DFT (r2SCAN) gives cubic perovskite YAlO₃ (at 7.5 GPa) a calculated bandgap of 3.46 eV.
DFT (PBE) predicts that AgIn (#123) (+3.6% biaxial strain in the (001) plane) has a volume of 22.0 Å^3/atom.
HSEsol gives CaZn₅O₆ (#156) a calculated Eg^dir of 2.406 eV.
DFT (PBEsol) predicts that CoNi3Si8 (Cmmm) has an a-axis lattice constant of 7.579 angstrom, a cell length b of 10.67 angstrom, a c lattice constant of 3.795 angstrom, a density of 4.974 g/cm^3, a mean NN distance of 2.301 angstrom and a d_min(Co–first shell) of 2.288 angstrom.
SCAN gives ScAlN2 (Cm) (-1% biaxial strain in the (010) plane) a calculated bandgap of 3.65 eV.
Experimentally, unstrained MgO (Fm-3m) has a band gap of 7.8 eV. GW (G₀W₀@PBE) gives rock-salt MgO (-1.5% uniaxial strain along [110]) a calculated bandgap of 6.96 eV.
PET-OMat-S (machine-learned potential) gives SrAg₂BiP (#107) (remark: without LO-TO splitting) a maximum zone-center phonon frequency (no LO-TO splitting) of 175 cm^-1.
MACE-MPA-0 (machine-learned potential) predicts that AuPb₂Sn₂ (#37) (+1% biaxial strain in the (001) plane) has a volume of 28.4 Å^3/atom.
DFT (PBEsol) gives CuZnCr4O8 (I-4m2) (+1.2% biaxial strain in the (100) plane) a volume of 10.1 Å^3/atom.
DFT (PBEsol) predicts that Cu₃In₂GaO₆ (#164) has a modulus of rigidity (Hill average) of 40.21 GPa, an isotropic Young's modulus in the Voigt–Reuss–Hill (VRH) scheme of 110.2 GPa, an elastic constant C11 of 180.3 GPa, an elastic constant C12 of 85.32 GPa and an elastic constant C13 of 110.8 GPa.
As measured, CdCr2S4 (spinel, Fd-3m) has an optical gap of 1.6 eV (300 K, approximate). hybrid DFT (HSE06) predicts that CdCr₂S₄ thiospinel (spins alternating (001) planes) has a calculated bandgap of 2.29 eV.
HSEsol predicts that tetragonal PbTiO₃ (#99) has a calculated bandgap of 2.83 eV.
DFT (PBEsol) gives MgTiPBr (#25) a formation energy per atom of -0.49 eV per atom.
DFT (PBEsol) predicts that Ni3Cu3Sn2 (Pm) (+1.5% shear strain between [010] and [001]) has a calculated bandgap of 0.00 eV.
mBJ predicts that GeC₅Si₂ (#8) (-1% uniaxial strain along [100]) has a calculated Eg^dir of 2.548 eV.
PET-MAD-S 1.6 (machine-learned potential) gives Al4AsN3 (Cm) a volume of 13.0 Å^3/atom.